We ran PET-OMAD-S (machine-learned potential) on Co$_2$AlSi$_2$ (P-3m1, no. 164) (remark: without LO-TO splitting) and found that its highest-frequency Γ mode without LO–TO splitting is 433 cm-1.

We ran r2SCAN meta-GGA on Cs2ZrCl4Br2 (C2/m) (remark: without LO-TO splitting) and found that its highest-frequency Γ mode without LO–TO splitting is 300 cm-1.

When TaVPd$_2$Si$_4$ (P4/mmm, no. 123) is calculated with r2SCAN meta-GGA (remark: without LO-TO splitting), the highest-frequency Γ mode without LO–TO splitting is 350 cm-1.

When Na$_3$Li$_3$TePo$_2$ (Imm2, no. 44) (+1.5% uniaxial strain along [001]) is calculated with r2SCAN meta-GGA (remark: without LO-TO splitting), the highest-frequency Γ mode without LO–TO splitting is 256 cm-1.

When BaTi2P2 (I4/mmm) is calculated with HSE06 hybrid DFT (remark: without LO-TO splitting), the highest-frequency Γ mode without LO–TO splitting is 382 cm-1.

When L12 MnNi$_3$ (+1% uniaxial strain along [110]) is calculated with PET-OMat-S (machine-learned potential) (remark: without LO-TO splitting), the highest-frequency Γ mode without LO–TO splitting is 286 cm-1.

When Ti2AlN (P63/mmc) is calculated with HSE06 hybrid DFT (remark: without LO-TO splitting), the highest-frequency Γ mode without LO–TO splitting is 617 cm-1.

We ran r2SCAN meta-GGA on rock-salt ZnO (Fm-3m) (-1% uniaxial strain along [001]) (remark: without LO-TO splitting) and found that its highest-frequency Γ mode without LO–TO splitting is 275 cm-1. Experimentally, unstrained ZnO (P63mc) has a highest zone-centre phonon of 551.7 cm⁻¹ (single crystal, 10 K, inelastic neutron scattering).